## In2TeS, selenium at the sulfur position (SeS) in a sheet, 1 in 9
HSE12 results
computed largest eigenvalue gap in the neighborhood of the Fermi level: 1.975 eV
computed energy gap between occupied and unoccupied states: 1.975 eV

## strontium disulfide (SrS2) (space group C2/c)
HISS results
computed largest eigenvalue gap in the neighborhood of the Fermi level: 3.159 eV
computed energy gap between occupied and unoccupied states: 3.159 eV
lab value: SrS2 (C2/c): band gap = 2.47 eV (nanostructure, diffuse reflectance)